First-principles data

trigonal W2MoSiC4 in P3m1 by hybrid DFT (HSE06) -> calculated band gap 0.0 eV
monoclinic Rb-Cd-Zn-Sn compound Rb4CdZnSn2 in C2/m by DFT (LDA) -> calculated band gap 0.2 eV
GeH3BCl5NSi in P21/m, at 1 GPa by rVV10 -> calculated band gap 4.6 eV
orthorhombic Mg3ZnSe3Te in Pmm2, lattice fixed to that of Cd3ZnSe3Te by WC -> calculated band gap 1.4 eV
orthorhombic InAlN2 (indium aluminum nitride) in Pca2_1 by DFT (r2SCAN) -> calculated band gap 2.0 eV; vs experiment: Al0.5In0.5N (alloy, wurtzite, P63mc): optical gap = 2.56 eV (film, sputtered on sapphire, degenerate n-type 10^20-10^21 cm-3, Burstein-Moss shifted)
trigonal Cu6Hf2ZrAs6 (copper hafnium zirconium arsenide) in P-31m by WC -> calculated band gap 0.0 eV
triclinic Sn4Ge4SeSTe6 in P-1 by WC (remark: doubtful: the gap is so narrow that the bands may be crossed or inverted) -> calculated band gap 0.1 eV
rhombohedral Zr-Au-In compound Zr2AuIn3 in R-3m by GW (G0W0@PBE) -> calculated band gap 0.0 eV
orthorhombic LuRu2GaC (lutetium ruthenium gallium carbide) in Cmcm by vdW-DF2 -> calculated band gap 0.0 eV
CdAl2O4 in P-42m by hybrid DFT (HSE06) -> calculated band gap 4.1 eV
C4H6N4O3S2 in P-1 by HSE06+D3(BJ) -> calculated band gap 4.5 eV
Cu6SnMoS8 in F-43m, at 6 GPa by LC-ωPBE -> calculated band gap 6.3 eV
PuB12 in Fm-3m, +1% uniaxial strain along [001] by hybrid DFT (HSE06) -> calculated band gap 0.0 eV
triclinic C4H16B5NO11 in P1, (001) biaxial strain, ε = -1.5% by HSE12 -> calculated band gap 7.7 eV
rhombohedral Ga3In4As4Sb3 in R3m, at 4 GPa by hybrid DFT (HSE06) -> calculated band gap 0.8 eV
β-TeO2 in Pbca by r2SCAN+D4 -> calculated band gap 2.7 eV; vs experiment: optical gap = 3.7 eV (optical absorption)
rhombohedral MgCd3S4 (magnesium cadmium sulfide) in R3m by DFT (LDA) -> calculated band gap 1.1 eV
C10H8Cl2F2N2Pt in P-1 by HSE06+D3(BJ) -> calculated band gap 3.7 eV
C23H11F5O2S2 in P-1, at 1 GPa by sX-LDA -> calculated band gap 1.7 eV
tetragonal Rh4Cu2In2BC in I4/mmm by HSE12 -> calculated band gap 0.0 eV
21H-SiC, +2% equibiaxial strain in (0001), other strain components zero by hybrid DFT (HSE06) -> calculated band gap 2.4 eV; vs experiment: unstrained SiC (α (hexagonal), P63mc): band gap = 3.0 eV
monoclinic HgSb2SeSCl2 in Cm, (100) biaxial strain, ε = -1% by hybrid DFT (HSE06) (remark: doubtful: two programs disagree under PBEsol) -> calculated band gap 1.7 eV
trigonal V-Mo-Co compound V4Mo3Co2 in P-3m1, at 8 GPa by MS1 -> calculated band gap 0.0 eV
tetragonal Ni-Bi-Cu-In compound Ni2BiCuIn8 in P422 by DFT (PBEsol) -> calculated band gap 0.0 eV